In the lab, RbTaN2 (Pbca) shows a band gap of 2.5 eV (powder, diffuse reflectance).
Q: What does HSE06 give for RbTaN2 in #122?
A: The computed E_g (direct) is 3.47 eV, the computed band gap including spin-orbit coupling is 3.42 eV and the computed direct gap E_g,dir with spin-orbit coupling included is 3.43 eV.

Q: What does HSE06 give for Ba2ZnBiSb in #36?
A: The computed E_g (direct) is 0.56 eV, the computed band gap including spin-orbit coupling is 0.23 eV and the computed direct gap E_g,dir with spin-orbit coupling included is 0.23 eV.

Task: estimate the HSE06 result for LiNiIrF6 in #102.
Answer: computed E_g (direct) 4.29 eV and computed band gap including spin-orbit coupling 4.04 eV

Task: estimate the HSE06 result for Sr2MnPaO6 in #139.
Answer: computed E_g (direct) 3.15 eV and computed band gap including spin-orbit coupling 2.91 eV